{"compound": "TaMoSi", "space_group": "Cmcm", "method": "MACE-MPA-0 (machine-learned potential)", "remark": "without LO-TO splitting", "highest zone-center phonon frequency [cm-1]": 409}
{"compound": "SnCdSe₂", "space_group": "P-4m2", "method": "GGA-PBEsol", "volume [Å³/atom]": 31.9}
{"compound": "BiP₅", "space_group": "Cm", "method": "rev-vdW-DF2", "shear modulus (Hill average) [GPa]": 23.43, "Young's modulus (Hill average) [GPa]": 57.49, "Poisson's ratio (Hill average)": 0.227}
{"compound": "CsLuO₂", "space_group": "P6₃/mmc", "method": "GGA-PBEsol", "bulk modulus [GPa]": 92}
{"compound": "Y₃ScO₆", "space_group": "R-3", "system": "-2% uniaxial deformation along [11-20]", "method": "r²SCAN", "volume [Å³/atom]": 14.0}
{"compound": "Pd₂Ni", "space_group": "I4/mmm", "system": "+3% uniaxial deformation along [001]", "method": "SevenNet-l3i5 (machine-learned potential)", "remark": "doubtful: it relaxed to a cell whose proportions differ from the given one's by over 8%", "volume [Å³/atom]": 13.9}
{"compound": "ordered Mg₀.₅Cd₀.₅O", "space_group": "R3m", "method": "LDA", "remark": "doubtful: it includes the strain energy of another functional's geometry", "formation energy [eV/atom]": -1.99}
{"compound": "IrRhPt₁₀", "space_group": "C2/m", "method": "GGA-PBEsol", "volume [Å³/atom]": 14.8}
{"compound": "CoAlSi", "space_group": "P2₁/m", "system": "under 9 GPa pressure", "method": "MACE-MPA-0 (machine-learned potential)", "lowest optical phonon at the zone centre (negative if imaginary) [cm⁻¹]": 177.2}
{"compound": "TaNbAu8", "space_group": "Cmmm", "method": "r2SCAN+SOC", "calculated band gap [eV]": 0.00}
{"compound": "MgHfIr₂", "space_group": "Fm-3m", "method": "GGA-PBEsol", "formation energy [eV/atom]": -0.77}
{"compound": "Sc₂AgCu", "space_group": "Cmcm", "method": "N12", "volume [Å³/atom]": 18.3}
{"compound": "BiIn3Se6", "space_group": "Pm", "method": "r2SCAN+D3(BJ)", "volume [Å³/atom]": 26.9}
{"compound": "thallium hexafluoroarsenate (TlAsF₆)", "space_group": "R-3", "system": "under biaxial strain of +1.5% in the (11-20) plane", "method": "GGA-PBEsol", "calculated band gap [eV]": 4.80}
{"compound": "1T-platinum disulfide", "system": "under biaxial strain of +3% in the (10-10) plane", "method": "optB88-vdW", "calculated band gap [eV]": 0.45, "experimental value": "unstrained PtS2 (P-3m1): band gap = 0.7 eV (powder, quoted from Hulliger)"}
{"compound": "YLu₃Sb₂Te₂", "space_group": "Cm", "method": "r²SCAN", "volume [Å³/atom]": 28.3}